DFT results

SrZnO₂ (strontium zinc oxide) (Pnma, No. 62) was studied in hybrid DFT (HSE06), where its calculated electronic band gap equals 3.8 eV. Experiment gives SrZnO2 (Pnma) a band gap of 3.95 eV (nanostructure, optical absorption edge).
BaPd2Ga2 (I4/mmm) was studied in DFT-PBEsol, where its magnetization M equals 0.0 μB/atom.
BeCs₂O₄Si (F4̄3m, No. 216) was studied in DFT (r2SCAN), where its calculated electronic band gap equals 6.1 eV.
Within PBEsol, Si: silicon with 2 P added and 3 Si removed, structure 936be2 is found to have an E − E_initial of 1.14 eV.
BaGa2Si2 (I4/mmm) was studied in DFT (r2SCAN), where its magnetization M equals 0.0 μB/atom.
Sc2Po3 (R-3m) was studied in r2SCAN+rVV10, where its atomic volume equals 32 Å³/atom.
Interstitial H in K2CuNbSe4 (Fddd) was studied in the study of a defect (r2SCAN+rVV10, against HSE06's band edges), where its E_form (mid-gap Fermi level, growth conditions favoring the defect) equals 1.95 eV and its ΔE_form(H_i, q = +1) at the VBM equals 1.11 eV.
Within r2SCAN+rVV10, the (112̄6) surface of TlCl₃ (thallium(III) chloride) (R3̄c, No. 167) is found to have a specific surface energy of 0.2 J/m^2.
Within DFT-PBE, Be₂PdPt (Fm3̄m, No. 225) is found to have a calculated density of 11.62 g/cc, an energy above the lowest-energy combination of other phases of -19 meV per atom, a cohesive energy of 4.85 eV/atom and an electronic density of states at the Fermi level N(E_F) of 0.36 per eV per atom.
Ba₃OPd (R3̄c, No. 167) was studied in r2SCAN+rVV10, where its magnetization M equals 0.0 μB/atom.
Within DFT (r2SCAN), BaGe₂Ru₂ (I4/mmm, No. 139) is found to have an atomic volume of 21 Å³/atom.
Within DFT (r2SCAN), Rb4CdO3 (R3c) is found to have a formation energy from the elements of -1.1 eV/atom.
Within r2SCAN+rVV10, Hf3Rh4Cd2 (I4/mmm) is found to have an atomic volume of 17 Å³/atom.
6R-tantalum disulfide was studied in rev-vdW-DF2, where its atomic volume equals 19 Å³/atom. Experimentally, TaS2 (Fmm2) has a volume of 35.06 Å³/atom (diffraction).
GeO₃Ti (R3̄, No. 148) was studied in hybrid DFT (HSE06), where its calculated electronic band gap equals 2.2 eV.
Within DD-r2SCANH with spin-orbit coupling, LuAlO₃ (LuAP) (P6₃/mmc, No. 194) is found to have a calculated electronic band gap of 6.8 eV.